DFT results

TiO$_2$ [P6$_2$22, #180] / TPSS / computed E$_{gap}$ 3.66 eV [observed: TiO2 (anatase, I41/amd): band gap 3.2 eV]
PbPS$_3$, sheet / DFT (LDA) / computed E$_{gap}$ 1.94 eV
MgS2 [R-3m], started as C2/m / DFT-r2SCAN / computed E$_{gap}$ 1.36 eV
rutile SnO$_2$, input structure in space group 58, Pnnm / rSCAN / computed E$_{gap}$ 1.59 eV [observed: band gap 3.6 eV (rutile, single crystal)]
In2PAs [P-4m2], -1.5% biaxial strain in the (001) plane / DFT-HSE06 / computed E$_{gap}$ 0.69 eV
beta-Ge$_3$N$_4$, under biaxial strain of +2% in the (0001) plane / DFT-PBE / computed E$_{gap}$ 1.27 eV
V2WC3 [P-62c] / DFT-PBE / computed E$_{gap}$ 0.00 eV
ZnCdMg$_2$O$_4$ [P3m1, #156], biaxially strained by +2% in the (11$\bar{2}$0) plane, cell otherwise fixed / DFT-PBE / computed E$_{gap}$ 0.95 eV
PtPdSi2 [Pmn21], at 6 GPa / DFT-r2SCAN / computed E$_{gap}$ 0.00 eV
ordered Hf$_{0.25}$Ti$_{0.75}$O$_2$ [C2/m, #12] / DFT-HSE06 / computed E$_{gap}$ 3.44 eV
CdI2-type MgI$_2$, under biaxial strain of +1.2% in the (0001) plane / PBE+D3(BJ) / computed E$_{gap}$ 3.39 eV
LuRbF$_4$ [R$\bar{3}$m, #166] / DFT-PBEsol (remark: doubtful) / computed E$_{gap}$ 6.96 eV
Al$_2$Ga$_2$Sb$_3$As [R3m, #160] / DFT-PBE / computed E$_{gap}$ 0.00 eV
L10 AuCu / DFT-r2SCAN / computed E$_{gap}$ 0.00 eV
Ag$_2$SO$_4$ [Fddd, #70], cell parameters taken from Na$_2$SO$_4$ / B3LYP / computed E$_{gap}$ 3.46 eV [observed: unstrained Ag2SO4 (orthorhombic, Fddd): band gap 3.86 eV (powder, 300 K, UV-vis-NIR diffuse reflectance)]
trigonal ordered ZnS0.25Se0.25Te0.5 [P3m1, #156] / mBJ / computed E$_{gap}$ 1.77 eV
SnZrPb$_2$O$_6$ [Pmm2, #25], biaxially strained by +1% in the (001) plane, cell otherwise fixed / optB88-vdW / computed E$_{gap}$ 2.10 eV
Al$_2$Ga [I4/mmm, #139], uniaxial strain ε = -0.8% along [100] / SCAN / computed E$_{gap}$ 0.00 eV
Ta$_2$LiNaO$_6$ [R3, #146], under biaxial strain of -1% in the (10$\bar{1}$0) plane / DFT-PBE / computed E$_{gap}$ 3.34 eV
ordered SnS$_{1.5}$Se$_{0.5}$ [P3m1, #156] / PBE0@PBE / computed E$_{gap}$ 1.98 eV
Mn$_2$Hg$_2$N [Cmmm, #65] / AM05 / computed E$_{gap}$ 0.00 eV
HfZrSe3Te, sheet, -0.5% biaxial strain in its plane / DFT-r2SCAN (remark: doubtful: so small a gap may close between the k-points) / computed E$_{gap}$ 0.02 eV
tetragonal RhTi, under biaxial strain of -3% in the (110) plane / DFT-PBE / computed E$_{gap}$ 0.00 eV [observed: unstrained RhTi (phase not stated): band gap 0 eV (a metal, no gap)]
L12 NiAu$_3$, at 6 gigapascals / DFT-PBEsol / computed E$_{gap}$ 0.00 eV
ordered W$_{0.5}$Mo$_{0.5}$Te$_2$ [P$\bar{6}$m2, #187], under biaxial strain of -0.8% in the (0001) plane / rev-vdW-DF2 / computed E$_{gap}$ 0.68 eV
Zr$_5$HfN$_6$ [P$\bar{6}$m2, #187], under biaxial strain of +3.6% in the (10$\bar{1}$0) plane / DFT-r2SCAN / computed E$_{gap}$ 0.00 eV
HfGeO$_4$ [P$\bar{4}$2$_1$m, #113], biaxially strained by +2.4% in the (001) plane, cell otherwise fixed / revTPSS / computed E$_{gap}$ 2.08 eV
Ti$_3$SnS$_8$ [P$\bar{4}$, #81], cell parameters taken from SnTi$_3$Se$_8$ / r2SCANh / computed E$_{gap}$ 2.37 eV
AlBN$_2$ [Pmmn, #59], at 4 gigapascals / PBE0@PBE / computed E$_{gap}$ 5.30 eV
In$_3$ScO$_6$ [R3, #146], under biaxial strain of +1.6% in the (0001) plane / PBE0 / computed E$_{gap}$ 4.05 eV
Pt3GeSi [Cmcm], -3% biaxial strain in the (001) plane, other dimensions held / DFT-PBE / computed E$_{gap}$ 0.00 eV
ScY$_2$LaO$_6$ [R3, #146], uniaxial strain ε = -2% along [11$\bar{2}$0] / DFT (LDA) / computed E$_{gap}$ 4.30 eV